According to vdW-DF, KCNTe [Pbcm] (remark: without LO-TO splitting) has a highest optical phonon frequency at Γ of 1949 1/cm. At the RPBE+D3 level, GaAlNP [Pmc2_1] (ε_biax = +0.75% in the (001) plane) shows a volume of 15.7 Å^3/atom. According to SevenNet-0 (machine-learned potential), Ca2AgInO4 [P4/mmm] (remark: without LO-TO splitting) has a highest optical phonon frequency at Γ of 787 1/cm. Experimentally, unstrained BiSbSe2Te (tetradymite solid solution, R-3m) has a band gap of 0.3 eV (77 K, scanning tunneling spectroscopy). At the PBE+D3(BJ) level, BiSbSe2Te [R3m] (+1.5% biaxial strain in the (0001) plane) shows a calculated minimum direct band gap of 0.309 eV. According to MACE-MPA-0 (machine-learned potential), Sn2C3Si3 [P3m1] (remark: without LO-TO splitting) has a highest optical phonon frequency at Γ of 841 1/cm. According to HSE06@PBE, barium bromide [Fm-3m] (lattice fixed to that of BaCl2) has a calculated band gap of 5.83 eV. As measured, Ga2AlN3 (alloy, P63mc) has a band gap of 4.09 eV (film, photoluminescence peak). According to GLLB-SC, Ga2AlN3 [P3m1] (+4.5% biaxial strain in the (0001) plane) has a calculated band gap of 2.90 eV. According to PET-OMat-S (machine-learned potential), W7Ru [P-4m2] has a bulk modulus B of 278 GPa. At the SCAN level, RuNi2Cd [Fm-3m] (remark: doubtful) shows a formation energy from the elements of 0.32 eV atom⁻¹. At the vdW-DF-C09 level, Cs2SiCl2F4 [I4/mmm] shows a calculated minimum direct band gap of 5.441 eV. At the r²SCAN+D4 level, In2TeSe [P6_3mc] shows a formation energy from the elements of -0.54 eV atom⁻¹. According to DFT (LDA), TlGaSSe [P-6m2] has a lowest zone-center optical phonon frequency (negative if imaginary) of 15.92 1/cm.